{"compound": "TaAu3", "space_group": "No. 194", "method": "DFT-PBEsol", "ρab (phonon-limited, 300 K) [μΩ cm]": 61.17, "phonon contribution to the c-axis resistivity at room temperature [μΩ cm]": 71.39, "electron-phonon coupling parameter": 0.732, "300 K electron mean free path [nm]": 2.492}
{"compound": "fluorite-type cobalt disilicide", "space_group": "No. 225", "system": "-1% biaxial strain in the (111) plane", "expt.": "unstrained CoSi2 (Fm-3m): resistivity = 15 μΩ cm (single crystal, 298 K, high residual resistivity from defects); unstrained CoSi2 (fluorite, Fm-3m): resistivity = 15 μΩ cm (298 K, approximate)", "method": "DFT (r2SCAN)", "ρab (phonon-limited, 300 K) [μΩ cm]": 8.684, "phonon contribution to the c-axis resistivity at room temperature [μΩ cm]": 8.760, "electron-phonon coupling parameter": 0.385, "300 K electron mean free path [nm]": 11.33}
{"compound": "WRhPtNi", "space_group": "I-4m2", "method": "DFT (r2SCAN)", "ρab (phonon-limited, 300 K) [μΩ cm]": 13.89, "phonon contribution to the c-axis resistivity at room temperature [μΩ cm]": 11.28, "electron-phonon coupling parameter": 0.283, "300 K electron mean free path [nm]": 8.732}
{"compound": "IrPtCu2", "space_group": "No. 99", "system": "on the lattice of IrNiCu2", "method": "DFT-PBEsol", "ρab (phonon-limited, 300 K) [μΩ cm]": 8.028, "phonon contribution to the c-axis resistivity at room temperature [μΩ cm]": 11.34, "electron-phonon coupling parameter": 0.295, "300 K electron mean free path [nm]": 9.633}
{"compound": "AlHfZn", "space_group": "No. 107", "system": "on the lattice of MgHfZn", "method": "DFT-PBEsol", "ρab (phonon-limited, 300 K) [μΩ cm]": 28.20, "phonon contribution to the c-axis resistivity at room temperature [μΩ cm]": 42.70, "electron-phonon coupling parameter": 0.651, "300 K electron mean free path [nm]": 4.072}
{"compound": "PdAuZn", "space_group": "No. 107", "method": "DFT (r2SCAN)", "ρab (phonon-limited, 300 K) [μΩ cm]": 6.457, "phonon contribution to the c-axis resistivity at room temperature [μΩ cm]": 5.304, "electron-phonon coupling parameter": 0.250, "300 K electron mean free path [nm]": 19.07}
{"compound": "SrSnC", "space_group": "P4/nmm", "system": "on the lattice of SrSnN", "method": "DFT (r2SCAN)", "ρab (phonon-limited, 300 K) [μΩ cm]": 31.77, "phonon contribution to the c-axis resistivity at room temperature [μΩ cm]": 33.75, "electron-phonon coupling parameter": 0.184, "300 K electron mean free path [nm]": 10.94}
{"compound": "HfRhCuSi2", "space_group": "I-4m2", "method": "DFT (r2SCAN)", "ρab (phonon-limited, 300 K) [μΩ cm]": 32.29, "phonon contribution to the c-axis resistivity at room temperature [μΩ cm]": 25.04, "electron-phonon coupling parameter": 0.366, "300 K electron mean free path [nm]": 6.107}
{"compound": "Ti4AlO2S", "space_group": "No. 187", "method": "DFT (r2SCAN)", "ρab (phonon-limited, 300 K) [μΩ cm]": 113.9, "phonon contribution to the c-axis resistivity at room temperature [μΩ cm]": 123.3, "electron-phonon coupling parameter": 0.749, "300 K electron mean free path [nm]": 1.934}
{"compound": "Hf2Nb2CN3", "space_group": "No. 164", "method": "DFT (r2SCAN)", "ρab (phonon-limited, 300 K) [μΩ cm]": 64.04, "phonon contribution to the c-axis resistivity at room temperature [μΩ cm]": 36.80, "electron-phonon coupling parameter": 0.458, "300 K electron mean free path [nm]": 4.162}
{"compound": "ZrRuPdGa", "space_group": "No. 119", "method": "DFT (r2SCAN)", "ρab (phonon-limited, 300 K) [μΩ cm]": 102.4, "phonon contribution to the c-axis resistivity at room temperature [μΩ cm]": 7.226, "electron-phonon coupling parameter": 0.286, "300 K electron mean free path [nm]": 9.451}
{"compound": "Ti2VAlC2", "space_group": "No. 186", "method": "DFT (r2SCAN)", "ρab (phonon-limited, 300 K) [μΩ cm]": 24.95, "phonon contribution to the c-axis resistivity at room temperature [μΩ cm]": 54.42, "electron-phonon coupling parameter": 0.220, "300 K electron mean free path [nm]": 7.828}
{"compound": "CsCl-type ruthenium monoaluminide", "system": "-3.6% uniaxial strain along [001], other dimensions held", "expt.": "unstrained RuAl (Pm-3m): resistivity = 14.3 μΩ cm (polycrystal, 300 K, van der Pauw)", "method": "DFT (r2SCAN)", "ρab (phonon-limited, 300 K) [μΩ cm]": 6.083, "phonon contribution to the c-axis resistivity at room temperature [μΩ cm]": 5.832, "electron-phonon coupling parameter": 0.363, "300 K electron mean free path [nm]": 9.860}
{"compound": "ZrNiP", "space_group": "P-6m2", "method": "DFT (r2SCAN)", "ρab (phonon-limited, 300 K) [μΩ cm]": 41.74, "phonon contribution to the c-axis resistivity at room temperature [μΩ cm]": 47.19, "electron-phonon coupling parameter": 0.729, "300 K electron mean free path [nm]": 3.315}
{"compound": "CaAuSi", "space_group": "No. 129", "system": "on the lattice of CaRhSi", "method": "DFT (r2SCAN)", "ρab (phonon-limited, 300 K) [μΩ cm]": 38.21, "phonon contribution to the c-axis resistivity at room temperature [μΩ cm]": 99.26, "electron-phonon coupling parameter": 0.470, "300 K electron mean free path [nm]": 4.247}
{"compound": "Cu3Rh", "space_group": "No. 194", "method": "DFT (r2SCAN)", "ρab (phonon-limited, 300 K) [μΩ cm]": 13.50, "phonon contribution to the c-axis resistivity at room temperature [μΩ cm]": 31.38, "electron-phonon coupling parameter": 0.242, "300 K electron mean free path [nm]": 10.35}
{"compound": "Pd3Cu", "space_group": "No. 194", "method": "DFT (r2SCAN)", "ρab (phonon-limited, 300 K) [μΩ cm]": 9.581, "phonon contribution to the c-axis resistivity at room temperature [μΩ cm]": 22.09, "electron-phonon coupling parameter": 0.333, "300 K electron mean free path [nm]": 9.835}
{"compound": "ScPt2Cd", "space_group": "I-4m2", "system": "on the lattice of ScPt2In", "method": "DFT-PBEsol", "ρab (phonon-limited, 300 K) [μΩ cm]": 10.54, "phonon contribution to the c-axis resistivity at room temperature [μΩ cm]": 11.80, "electron-phonon coupling parameter": 0.195, "300 K electron mean free path [nm]": 15.60}
{"compound": "PtCuAl2", "space_group": "No. 119", "method": "DFT (r2SCAN)", "ρab (phonon-limited, 300 K) [μΩ cm]": 7.054, "phonon contribution to the c-axis resistivity at room temperature [μΩ cm]": 14.06, "electron-phonon coupling parameter": 0.251, "300 K electron mean free path [nm]": 18.82}
{"compound": "SrGe2 (strontium digermanide)", "space_group": "No. 166", "method": "DFT (r2SCAN)", "remark": "doubtful", "ρab (phonon-limited, 300 K) [μΩ cm]": 70.11, "phonon contribution to the c-axis resistivity at room temperature [μΩ cm]": 34.09, "electron-phonon coupling parameter": 0.097, "300 K electron mean free path [nm]": 19.20}
{"compound": "BaMgZn2Al2", "space_group": "No. 164", "method": "DFT (r2SCAN)", "ρab (phonon-limited, 300 K) [μΩ cm]": 25.49, "phonon contribution to the c-axis resistivity at room temperature [μΩ cm]": 49.32, "electron-phonon coupling parameter": 0.556, "300 K electron mean free path [nm]": 6.287}
{"compound": "ordered Zr0.5Ti1.5BS", "space_group": "No. 156", "method": "DFT (r2SCAN)", "ρab (phonon-limited, 300 K) [μΩ cm]": 20.88, "phonon contribution to the c-axis resistivity at room temperature [μΩ cm]": 124.8, "electron-phonon coupling parameter": 0.369, "300 K electron mean free path [nm]": 4.982}
{"compound": "TiZr2Si2", "space_group": "No. 127", "method": "DFT (r2SCAN)", "ρab (phonon-limited, 300 K) [μΩ cm]": 49.66, "phonon contribution to the c-axis resistivity at room temperature [μΩ cm]": 45.16, "electron-phonon coupling parameter": 0.376, "300 K electron mean free path [nm]": 3.608}
{"compound": "Pd3Pt", "space_group": "No. 139", "system": "on the lattice of Rh3Pt", "method": "DFT (r2SCAN)", "ρab (phonon-limited, 300 K) [μΩ cm]": 9.463, "phonon contribution to the c-axis resistivity at room temperature [μΩ cm]": 11.39, "electron-phonon coupling parameter": 0.401, "300 K electron mean free path [nm]": 6.711}
{"compound": "Sr2CuGa", "space_group": "No. 160", "method": "DFT (r2SCAN)", "ρab (phonon-limited, 300 K) [μΩ cm]": 40.57, "phonon contribution to the c-axis resistivity at room temperature [μΩ cm]": 63.93, "electron-phonon coupling parameter": 0.352, "300 K electron mean free path [nm]": 6.590}
{"compound": "TaV2W3C3", "space_group": "No. 156", "system": "on the lattice of TaNb2W3C3", "method": "DFT (r2SCAN)", "ρab (phonon-limited, 300 K) [μΩ cm]": 20.82, "phonon contribution to the c-axis resistivity at room temperature [μΩ cm]": 24.54, "electron-phonon coupling parameter": 0.400, "300 K electron mean free path [nm]": 5.846}
{"compound": "MgPt2In", "space_group": "No. 123", "method": "DFT (r2SCAN)", "ρab (phonon-limited, 300 K) [μΩ cm]": 5.166, "phonon contribution to the c-axis resistivity at room temperature [μΩ cm]": 2.684, "electron-phonon coupling parameter": 0.178, "300 K electron mean free path [nm]": 34.51}
{"compound": "Nb4InSiC2", "space_group": "No. 187", "system": "on the lattice of Nb4InGaC2", "method": "DFT-PBEsol", "ρab (phonon-limited, 300 K) [μΩ cm]": 21.22, "phonon contribution to the c-axis resistivity at room temperature [μΩ cm]": 151.5, "electron-phonon coupling parameter": 0.452, "300 K electron mean free path [nm]": 5.818}
{"compound": "ordered BaMg1.5Zn0.5", "space_group": "No. 166", "method": "DFT-PBEsol", "remark": "doubtful", "ρab (phonon-limited, 300 K) [μΩ cm]": 148.2, "phonon contribution to the c-axis resistivity at room temperature [μΩ cm]": 129.2, "electron-phonon coupling parameter": 1.654, "300 K electron mean free path [nm]": 1.319}
{"compound": "LaCa4Mg", "space_group": "P4/mmm", "system": "on the lattice of SrCa4Mg", "method": "DFT-PBEsol", "ρab (phonon-limited, 300 K) [μΩ cm]": 64.15, "phonon contribution to the c-axis resistivity at room temperature [μΩ cm]": 201.6, "electron-phonon coupling parameter": 0.794, "300 K electron mean free path [nm]": 3.507}
{"compound": "PdAuNiSn", "space_group": "No. 156", "system": "on the lattice of InAuNiSn", "method": "DFT (r2SCAN)", "ρab (phonon-limited, 300 K) [μΩ cm]": 16.92, "phonon contribution to the c-axis resistivity at room temperature [μΩ cm]": 23.36, "electron-phonon coupling parameter": 0.389, "300 K electron mean free path [nm]": 7.821}
{"compound": "RhCu2Ga", "space_group": "P4/mmm", "method": "DFT (r2SCAN)", "ρab (phonon-limited, 300 K) [μΩ cm]": 9.191, "phonon contribution to the c-axis resistivity at room temperature [μΩ cm]": 17.73, "electron-phonon coupling parameter": 0.229, "300 K electron mean free path [nm]": 15.61}